First-principles data

At the r2SCAN+rVV10 level, ZrZnBi<sub>2</sub> in I4/mcm, no. 140 shows an energy of formation of -0.09 eV per atom.
At the r2SCAN level, LiBe4BN4 in Pmmn shows a net moment of 0.00 μB per atom.
At the r2SCAN level, Co3Pd3C in P31m (remark: the magnetic order is undecided) shows a largest atomic moment of 1.75 μB, a magnetisation of 0.73 T, a size of the spin polarisation at Fermi level of 37 % and a lead of parallel spins over the best other order of 2 meV per magnetic atom.
According to r2SCAN, LaYMgO<sub>4</sub> in P4<sub>1</sub>22, no. 91 has a volume of 15.6 Å³ per atom.
According to r2SCAN+rVV10, LaAuS in P6<sub>3</sub>/mmc, no. 194 has a density of 8.96 g/cm³, an energy above competing phases of 160 meV/atom, a cohesive energy of 5.29 eV/atom and a states at Fermi level of 0.17 per eV per atom.
At the r2SCAN level, Mn<sub>3</sub>Co<sub>4</sub>Ge<sub>6</sub> in Cmm2, no. 35 shows a net moment of 0.80 μB per atom.
According to r2SCAN+rVV10, V2SiSe5 in P-1 has a density of 4.72 g/cm³, an energy above competing phases of 33 meV/atom and a cohesive energy of 4.31 eV/atom.
At the r2SCAN+rVV10 level, CuSeS<sub>3</sub> in P2<sub>1</sub>, no. 4 shows a volume of 21.1 Å³ per atom.
According to r2SCAN+rVV10, the (321) surface plane of tetragonal indium(II) telluride in I4/mcm, no. 140 has a surface energy of 0.35 J/m².
According to r2SCAN, AlCr2TiN4 in Imma has a volume of 8.9 Å³ per atom.
According to r2SCAN, argentic fluoride in Cmce, no. 64 has a largest atomic moment of 0.48 μB, a magnetisation of 0.00 T and a lead of parallel spins over the best other order of -67 meV per magnetic atom. Measurements on AgF2 (Pbca) find an ordered moment of 0.7 μB (powder, for Ag, neutron diffraction).
At the r2SCAN level, La2Fe2GaGe2Si in P1 shows an energy of formation of -0.60 eV per atom.
According to r2SCAN, Nb<sub>2</sub>Rh<sub>2</sub>B<sub>3</sub> in C2/m, no. 12 has a volume of 11.4 Å³ per atom.
According to r2SCAN+rVV10 fit to orders, Monte Carlo, VSCl in P2<sub>1</sub>/m, no. 11 has an ordering temperature by the fit to orders of 319 K.
According to RPBE, ZrNb<sub>2</sub>Fe<sub>4</sub>Co in R3m, no. 160 (compare: mixture) has a volume in RPBE of 14.29 Å³ per atom, a formation energy in RPBE of -0.147 eV per atom and a largest moment on an atom in RPBE of 1.89 μB.
At the derived from diffusion Monte Carlo on cohesion (with LDA's fixed nodes) and from the RPA on formation and cohesion (on r2SCAN's orbitals) level, r-BS in R-3m shows a shortfall of the RPA's cohesive energy of 0.26 eV per atom.